When rhombohedral CdInSbS in R3m is calculated with vdW-DF2, the volume per atom is 34 Å³ per atom.

We ran r²SCAN+D3(BJ) on tetragonal Mg2SnSiN4 in I-42m and found that its volume per atom is 12 Å³ per atom.

We ran HSEsol on tetragonal Ca8SnGeP2 in I4/mmm and found that its volume per atom is 29 Å³ per atom.

When trigonal MgCd2S3 in P-3m1 (+4.5% biaxial strain in the (0001) plane) is calculated with r²SCAN+D3(BJ), the volume per atom is 20 Å³ per atom.

We ran DFT (PBEsol) on tetragonal PdNiGe in P4/nmm (+0.5% uniaxial strain along [110]) and found that its volume per atom is 13 Å³ per atom.

When ZrNbSe2Te2 in P2/m is calculated with rVV10, the volume per atom is 27 Å³ per atom.

When orthorhombic Hf2MoPd in Cmmm is calculated with DFT (PBEsol) (remark: doubtful: it relaxed to a cell whose proportions differ from the given one's by over 8%), the volume per atom is 18 Å³ per atom.

When Cs2K2OAt2 in I4/mmm is calculated with HSE06 hybrid DFT, the volume per atom is 43 Å³ per atom.

We ran PET-OMat-S (machine-learned potential) on tetragonal Na4Br3I in I-42m and found that its volume per atom is 39 Å³ per atom.

We ran PBEsol+D3(BJ) on wurtzite MgSe in P63mc (+2% biaxial strain in the (0001) plane) and found that its volume per atom is 26 Å³ per atom.

When TiMo7 in P4/mmm (-3% biaxial strain in the (001) plane) is calculated with HISS, the volume per atom is 15 Å³ per atom.

We ran r²SCAN+SOC on rhombohedral SrCaPt3Zn in R3m (-0.75% uniaxial strain along [1-100]) and found that its volume per atom is 19 Å³ per atom.

When orthorhombic Hf2ZrN in Immm is calculated with r2SCAN meta-GGA, the volume per atom is 18 Å³ per atom.

When monoclinic Cu2Ga2SeTe3 in C2 (-1.2% biaxial strain in the (001) plane) is calculated with HSE06 hybrid DFT, the volume per atom is 26 Å³ per atom.

We ran r2SCAN meta-GGA on tetragonal Ga6P2As3Sb in P-4m2 (+3% biaxial strain in the (001) plane) and found that its volume per atom is 24 Å³ per atom.

When rhombohedral cesium iodate (CsIO3) in R3m is calculated with PET-OMAD-S (machine-learned potential), the volume per atom is 20 Å³ per atom. Experiment gives it a volume of 20.37 Å³/atom (296 K, diffraction).

When rhombohedral Ga7P2As3Sb2 in R3m is calculated with r2SCAN meta-GGA, the volume per atom is 24 Å³ per atom.

We ran DFT-LDA on GeSb4Se7 in P-3m1 and found that its volume per atom is 25 Å³ per atom.

When tetragonal YScSn in P4/nmm is calculated with HSEsol, the volume per atom is 26 Å³ per atom.

When tetragonal HfCu2Zn in P4/mmm is calculated with HSEsol+SOC, the volume per atom is 15 Å³ per atom.

We ran r²SCAN+rVV10+SOC on orthorhombic Sn3Pb2Si3 in Amm2 and found that its volume per atom is 30 Å³ per atom.

We ran DFT (PBEsol) on Nb2MnVPt4 in Cmmm and found that its volume per atom is 15 Å³ per atom.

When B2 rhodium aluminide in Pm-3m (-2% biaxial strain in the (111) plane) is calculated with r2SCAN meta-GGA, the volume per atom is 13 Å³ per atom.

When trigonal AuPd in P3m1 is calculated with DFT-LDA, the volume per atom is 15 Å³ per atom.